Hf2ZrSnO8 in No. 12 by MACE-MPA-0 (machine-learned potential) -> lowest zone-centre optic mode frequency (negative when imaginary) 89.44 cm-1
Hf3ZrO8 in No. 111, ε_biax = -3.6% in the (001) plane by DFT (LDA) -> lowest zone-centre optic mode frequency (negative when imaginary) 101.4 cm-1
hexagonal close-packed Pt by PET-OMat-S (machine-learned potential) -> lowest zone-centre optic mode frequency (negative when imaginary) 36.14 cm-1
2H-WSe2 in No. 194, under an applied pressure of 4 GPa by DFT (LDA) -> lowest zone-centre optic mode frequency (negative when imaginary) 39.46 cm-1
Ba3HfTi2O9 in No. 65 by MACE-MPA-0 (machine-learned potential) -> lowest zone-centre optic mode frequency (negative when imaginary) -283.8 cm-1
O3-type NaRuO2, uniaxially strained by -3% along [0001] by DFT-PBE -> lowest zone-centre optic mode frequency (negative when imaginary) 182.3 cm-1
GaScO3 in No. 12 by MACE-MPA-0+D3(BJ) (machine-learned potential) -> lowest zone-centre optic mode frequency (negative when imaginary) 83.14 cm-1
tetragonal BaTiO3, uniaxially strained by +2% along [100] by SevenNet-l3i5 (machine-learned potential) -> lowest zone-centre optic mode frequency (negative when imaginary) -239.2 cm-1
Zn2GaAl3O8 in No. 166 by DFT-PBEsol -> lowest zone-centre optic mode frequency (negative when imaginary) 177.3 cm-1, direction-averaged optical dielectric constant 3.631, long-wavelength index of refraction (isotropic average) 1.905, birefringence Δn (ne − no) 0.030
Pb2CaCl6 in I4/mmm by PET-MAD-S 1.6 (machine-learned potential) -> lowest zone-centre optic mode frequency (negative when imaginary) -38.94 cm-1
GaAlN2 in No. 156 by DFT-PBEsol -> lowest zone-centre optic mode frequency (negative when imaginary) 181.2 cm-1, direction-averaged optical dielectric constant 5.128, long-wavelength index of refraction (isotropic average) 2.265, birefringence Δn (ne − no) 0.040 [observed: Al0.5Ga0.5N (alloy, P63mc): electronic permittivity 4.4 (film, in the basal plane, infrared ellipsometry)]
B2 NiAl in Pm-3m, +1.6% biaxial strain in the (111) plane, other dimensions held by PET-OMat-S (machine-learned potential) -> lowest zone-centre optic mode frequency (negative when imaginary) 267.5 cm-1
hexagonal ZnSe by PET-MAD-S 1.6 (machine-learned potential) -> lowest zone-centre optic mode frequency (negative when imaginary) 54.58 cm-1
Ni3Au2Cd3 in Pmmm, +0.8% biaxial strain in the (001) plane by DFT-PBE -> lowest zone-centre optic mode frequency (negative when imaginary) 55.85 cm-1
In2Ga3Al3N8 in No. 6 by PET-OMat-S (machine-learned potential) -> lowest zone-centre optic mode frequency (negative when imaginary) 86.07 cm-1
ZrSSe, ultrathin sheet, in the SnSSe lattice by DFT-PBE -> lowest zone-centre optic mode frequency (negative when imaginary) 104.1 cm-1
cubic ReO3, +1.5% (110) biaxial strain, out-of-plane dimension fixed by WC -> lowest zone-centre optic mode frequency (negative when imaginary) 338.5 cm-1
NbW in Cmmm, +1.5% uniaxial strain along [010], other dimensions held by PET-OMat-S (machine-learned potential) -> lowest zone-centre optic mode frequency (negative when imaginary) 153.2 cm-1
GaAlP2 in Cm, +0.8% biaxial strain in the (001) plane by DFT-PBEsol -> lowest zone-centre optic mode frequency (negative when imaginary) 84.05 cm-1, direction-averaged optical dielectric constant 9.476, long-wavelength index of refraction (isotropic average) 3.078
NiO in P42/mmc, +2% uniaxial strain along [100] by DFT-PBEsol -> lowest zone-centre optic mode frequency (negative when imaginary) 212.3 cm-1
Ge2SSe in Amm2 by DFT (LDA) -> lowest zone-centre optic mode frequency (negative when imaginary) -127.7 cm-1
MgZnO2 in No. 164, uniaxially strained by +1.2% along [11-20] by DFT-PBEsol -> lowest zone-centre optic mode frequency (negative when imaginary) 78.75 cm-1
GaS, ultrathin sheet, in-plane uniaxial ε = +3%, ⊥ shortest lattice translation by PET-OMAD-S (machine-learned potential) -> lowest zone-centre optic mode frequency (negative when imaginary) 66.00 cm-1
PbTiO3 in No. 38 by SevenNet-0 (machine-learned potential) -> lowest zone-centre optic mode frequency (negative when imaginary) 53.51 cm-1
Cu2Al3 in No. 164 by PET-OMat-S (machine-learned potential) -> lowest zone-centre optic mode frequency (negative when imaginary) 118.5 cm-1
1T-PtS2, in the PtSe2 lattice by DFT (LDA) -> lowest zone-centre optic mode frequency (negative when imaginary) 256.2 cm-1
MgWO4 in I41/amd by DFT-PBE -> lowest zone-centre optic mode frequency (negative when imaginary) 44.93 cm-1
YInAlN3 in No. 107 by SevenNet-0+D3(BJ) (machine-learned potential) -> lowest zone-centre optic mode frequency (negative when imaginary) -263.3 cm-1
LiAlSn2O6 in P4/mmm by SevenNet-0 (machine-learned potential) -> lowest zone-centre optic mode frequency (negative when imaginary) -329.2 cm-1
cubic LaH3 by MACE-MPA-0 (machine-learned potential) -> lowest zone-centre optic mode frequency (negative when imaginary) 386.4 cm-1
Nb2O5 in No. 59, +2% strain along [001], no Poisson relaxation by DFT-PBEsol -> lowest zone-centre optic mode frequency (negative when imaginary) 40.65 cm-1
Pt3S2Se4 in No. 12 by PBE+D3(BJ) -> lowest zone-centre optic mode frequency (negative when imaginary) 98.09 cm-1